Computed values

DFT (LDA) gives moissanite-6H (silicon carbide) a calculated maximum bandgap in the neighbourhood of the Fermi energy of 1.968 eV and a calculated energy of the lowest unoccupied state relative to the highest occupied state of 1.968 eV. Experiment gives it a band gap of 3.0 eV (6H, indirect).
DFT-HSE06 gives Nb substituting for Sb in Sb2Se2Te (R-3m) (1 in 14) (remark: doubtful) a calculated maximum bandgap in the neighbourhood of the Fermi energy of 0.608 eV.
DFT-HSE06 predicts that a neutral S vacancy (site 2 of 3) in In2Ga2S5Se (C2) (30-atom cell) has a calculated maximum bandgap in the neighbourhood of the Fermi energy of 0.633 eV and a calculated energy of the lowest unoccupied state relative to the highest occupied state of 0.021 eV.
DFT-HSE06 predicts that Si substituting for Ga (site 3 of 4) in InGa4N5 (Cm) (1 in 12) has a calculated maximum bandgap in the neighbourhood of the Fermi energy of 2.093 eV and a calculated energy of the lowest unoccupied state relative to the highest occupied state of 0.000 eV. In the lab, InGa4N5 (alloy, P63mc) shows a band gap of 2.58 eV (film, 51 nm, band-edge photoluminescence peak).
r2SCAN+D3(BJ) gives a neutral Cl vacancy (site 2 of 8) in W6PCl17 (Imm2) (24-atom cell) a calculated maximum bandgap in the neighbourhood of the Fermi energy of 0.234 eV and a calculated energy of the lowest unoccupied state relative to the highest occupied state of 0.234 eV.
DFT-HSE06 predicts that a neutral vacant aluminum site (VAl) (site 2 of 2) in InGaAlAs$_{3}$ (#5) (36 atoms per supercell) has a calculated maximum bandgap in the neighbourhood of the Fermi energy of 1.028 eV and a calculated energy of the lowest unoccupied state relative to the highest occupied state of 0.000 eV.
optB88-vdW gives Ruddlesden-Popper Ba$_{2}$ZrO$_{4}$ a calculated maximum bandgap in the neighbourhood of the Fermi energy of 3.090 eV and a calculated energy of the lowest unoccupied state relative to the highest occupied state of 3.090 eV.
DFT-HSE06 predicts that a neutral Rb vacancy in Rb2Se5 (C2/m) (28-atom cell) has a calculated maximum bandgap in the neighbourhood of the Fermi energy of 1.639 eV and a calculated energy of the lowest unoccupied state relative to the highest occupied state of 0.000 eV.
GW (G0W0@PBEsol) predicts that Pb$_{7}$S$_{5}$SeTe (#8) has a calculated maximum bandgap in the neighbourhood of the Fermi energy of 0.701 eV and a calculated energy of the lowest unoccupied state relative to the highest occupied state of 0.701 eV.
HSEsol gives Ti substituting for Mg in MgGeAs2 (I-42d) (1 in 8) a calculated maximum bandgap in the neighbourhood of the Fermi energy of 1.090 eV, a calculated energy of the lowest unoccupied state relative to the highest occupied state of 1.090 eV, a total spin moment per cell of 2 μB and a maximum local spin moment of 1.476 μB.
HSE06+D3(BJ) predicts that a neutral vacant tin site (VSn) (site 1 of 3) in ordered Sn$_{0.75}$Ge$_{0.25}$S$_{0.25}$Se$_{1.75}$ (#156) (48 atoms per supercell) has a calculated maximum bandgap in the neighbourhood of the Fermi energy of 0.425 eV and a calculated energy of the lowest unoccupied state relative to the highest occupied state of 0.425 eV.
BLYP predicts that a germanium atom occupying a cadmium lattice site (GeCd) in B1 cadmium sulphide (substitution level 1/27) has a calculated maximum bandgap in the neighbourhood of the Fermi energy of 0.801 eV and a calculated energy of the lowest unoccupied state relative to the highest occupied state of 0.801 eV. Measurements on undoped CdS (wurtzite, P63mc) find a band gap of 2.41 eV (300 K).
DFT-HSE06 gives Ga4Al3As7 (C2) a calculated maximum bandgap in the neighbourhood of the Fermi energy of 2.065 eV and a calculated energy of the lowest unoccupied state relative to the highest occupied state of 2.065 eV.
DD-r2SCANH+SOC gives a mercury atom occupying a cadmium lattice site (HgCd) in Cu$_{2}$CdGeS$_{2}$Se$_{2}$ (#5) (substitution level 1/4) a calculated maximum bandgap in the neighbourhood of the Fermi energy of 0.958 eV and a calculated energy of the lowest unoccupied state relative to the highest occupied state of 0.958 eV.
vdW-DF predicts that Bi substituting for Se (Bi_{Se}) (site 2 of 2) in Pb3SSeTe (P3m1) (1 in every 6 substituted) has a calculated maximum bandgap in the neighbourhood of the Fermi energy of 0.504 eV and a calculated energy of the lowest unoccupied state relative to the highest occupied state of 0.000 eV.
r2SCAN+D3(BJ)-ATM gives a neutral vacant cadmium site (VCd) in ordered Cd$_{0.25}$Hg$_{0.5}$Zn$_{0.25}$Te (#111) (32 atoms per supercell) a calculated maximum bandgap in the neighbourhood of the Fermi energy of 0.542 eV and a calculated energy of the lowest unoccupied state relative to the highest occupied state of 0.000 eV.